Ge(100)-(2×1) with every dimer capped by one OH and one H, the OH groups aligned on one side of the row, B atom (in BCl2; bonded to 2 Cl, and to O of the surface) of the adsorbed product of the step O-H* + BCl3 → O-BCl2* + HCl, θ = 0.78 nm⁻²
functional: r2SCAN on r2SCAN+rVV10 geometries
remark: the product may have lower forms; less sure, as electrons probably drifted into a level that the hole pulls down
Bader charge of B with the core hole (hole charge included): 1.16 e
Bader electrons gained by the adsorbate upon core-hole creation (overestimates the charge transfer): 0.64

Ru (0001), bare, reaction Ru(tmm)(CO)3 → Ru(tmm)(CO)3* (between the inhibitors; Ru(tmm)(CO)3 = tricarbonyl(trimethylenemethane)ruthenium) at a full inhibitor layer of (dimethylamino)trimethylsilane (bound by SiMe3(NMe2) → SiC5H14N* + ½ H2; 1.9 per nm²), 1.57 nm² periodic slab, gas held at 10 Pa
functional: transition-state theory on r2SCAN+rVV10
remark: not checked against measurements; from a constrained structure, not a true saddle; the inhibitors move aside, over an unknown barrier; the top may be a constrained point on the way into the layer; with estimated vibrations
log₁₀ of the Arrhenius prefactor for the surface reaction starting from the adsorbed state, in s⁻¹, at 250 °C: 12.1
decadic logarithm of the rate coefficient in s⁻¹ for reaction out of the adsorbed state at 250 °C: 2.9

NH₂ adsorbed on the Mo(110) surface precovered with 8.9 × 10^14 Cl atoms/cm², slab cell with a surface area of 1.12 nm²
functional: RPBE//rev-vdW-DF2
remark: the same calculation in rev-vdW-DF2 missed its lab check on clean surfaces
E_f (vs. NH₃(g), H₂(g)): 0.56 eV
adsorption energy penalty vs. the clean surface (positive = weaker binding): 1.29 eV

Ni(CH2CHCH2)Cp adsorbed on Ni-terminated δ-Ni2Si(100) (axes b < a < c)
functional: rev-vdW-DF2
remark: this method missed its lab check
formation energy (against Ni(CH2CHCH2)Cp(g)): -3.25 eV
E_form (ref. Ni(s), CH₄(g), H₂(g)): 6.55 eV

aqueous conversion of [Co(C3H4N2)(H2O)5]²⁺ (octahedral, quartet, ligand bound by 1 ring N, protonated at ring N) to [Co(C3H4N2)(H2O)4]²⁺ (trigonal bipyramidal, quartet, ligand bound by 1 ring N, protonated at ring N), balanced by liquid water; ligand, in any protonation state: imidazole
functional: r2SCAN-D4/SMD//B3LYP-D4 with no outer waters
remark: not checked against measurements
Gibbs energy change under standard-state conditions at 25 °C: 22.6 kJ/mol

tetragonal SrTiO3 [I4/mcm], vacancy of Sr next to interstitial H, charge 0, spin 1/2, about C1 symmetry, nucleus: O with 2 Ti at 1.88 to 1.98 Å and 3 Sr at 2.70 to 2.78 Å, 2.76 Å from the atom with the most spin
functional: PBEsol on HSE06 geometries
remark: this charge is never the stable one; some of the distortion may be the host's own; the sign means little, as η is near 1
¹⁷O quadrupolar coupling constant C_Q: -0.83 MHz

amorphous In-Ga-Zn oxide (In:Ga:Zn = 3:1:2), Ga atom (bonded to 4 O; 3.38 Å from the defect) at an O vacancy holding one H (charge -1; as H on metal; the missing O was bonded to 2 In, 1 Ga and 1 Zn; nearest metals Zn at 1.9 Å, Ga at 2.0 Å, In at 2.1 Å, In at 2.4 Å and Ga at 3.4 Å)
functional: LAK on r2SCAN geometries
remark: such values missed their lab check; a learned potential made the glass; it may ionize in a larger cell; metals trap two of the electrons, and in HSE06 such forms are almost never as stable as charge +1
⁷¹Ga quadrupole coupling constant (C_Q): 18.9 MHz

BaMg₄Si₃ [P4/mmm]
functional: r2SCAN
a-axis lattice constant: 4.607 Å
cell parameter along the c axis: 8.597 Å
experiment: a = 4.612 Å

aqueous cleavage of the Si-O bond of SiF3-OH by OH⁻, associative pathway, 3 additional explicit waters, etchant concentration 1 mol/L
functional: LC-ωPBE-D3(BJ)/SMD//B3LYP-D4
remark: this method missed its lab check; the change with temperature is unreliable
log₁₀(k_TST/s⁻¹) per bond (80 °C, [etchant] = 1 M): 3.7

a-In-Ga-O (cation ratio In:Ga = 1:1), O atom (bonded to 3 In; to 4 In without the defect; 3.74 Å from the defect) at interstitial H (charge +1; as a hydroxyl; nearest metals In at 2.7 Å, In at 2.7 Å, In at 2.9 Å, Ga at 2.9 Å and In at 3.0 Å)
functional: HSE06 on r2SCAN geometries
remark: such values missed their lab check; a learned potential made the glass
¹⁷O quadrupole coupling constant (C_Q): 2.63 MHz

graphite(0001), one impact of a neutral 5 eV Ar atom, incident at 45° from the normal, on a line that passes 1.90 Å from C at the top and 1.47 Å from C at the top, slab at 0 K, depths below the host's highest atom, negative above it
functional: r2SCAN molecular dynamics
remark: one trajectory, not a mean
distance between the projectile and the closest atom at time 80.6 fs: 2.83 Å
distance between the projectile and the closest atom at time 98.8 fs: 3.11 Å
distance between the projectile and the closest atom at time 117 fs: 3.38 Å
distance between the projectile and the closest atom at time 135.2 fs: 3.73 Å
distance between the projectile and the closest atom at time 153.3 fs: 3.79 Å

displacement of 2 H₂O from [Cu(H₂O)₆]²⁺(aq) by C₂H₂N₃⁻(aq) to form [Cu(C₂H₂N₃)(H₂O)₄]⁺(aq), ligand, in any protonation state: 1,2,3-triazole
functional: r2SCAN-D4/SMD//B3LYP-D4 with no outer waters
remark: the same calculation in ωB97M-V/SMD missed its lab check; the method's mean absolute error on like measurements is 8.8 log units
base-10 logarithm of the binding constant K at 25 °C: 15.5